| crystal | symmetry | system | functional | remark | computed band gap [eV] | experimental value |
|---|---|---|---|---|---|---|
| cubic perovskite strontium stannate | - | on the lattice of BaSnO3 | HSE06@PBE | - | 2.87 | unstrained SrSnO3 (orthorhombic, Pnma): optical gap 3.88 eV (powder, UV-Vis reflectance) |
| MgTiO3 (magnesium titanate) | P4mm | - | HSEsol | - | 4.64 | MgTiO3 (geikielite, R-3): band gap 3.7 eV |
| ZrCd2 | Fd-3m | - | LDA | - | 0.00 | - |
| HfO6Pb2Ti | Fm-3m | - | PBEsol0 | doubtful: the step to a band edge, which was taken from another method's bands, may not hold here | 4.64 | - |
| GaAlSb2 | P3m1 | - | r2SCAN | - | 0.77 | - |
| MnO | R-3m | - | LDA | - | 0.67 | MnO (Fm-3m): band gap 3.6 eV |
| LaScO3 (lanthanum scandate) | P3m1 | on the lattice of LaLuO3 | HSEsol | - | 4.95 | unstrained LaScO3 (Pnma): band gap 6.0 eV (onset of optical conductivity) |
| Cd6Hg2S3Se5 | R3m | - | PBEsol | - | 0.00 | - |
| HfS6Zr2 | - | two-dimensional crystal, +0.75% uniaxial strain in its plane, at right angles to a shortest lattice vector | HSE06@PBE | - | 2.11 | - |
| As5Ga2In3 | R3m | - | LDA | - | 0.00 | - |
| BVCSn | P3m1 | - | PBEsol | - | 0.00 | - |
| CuLaS2 | P21/c | +1% uniaxial strain along [010] | HSE06 | - | 2.17 | - |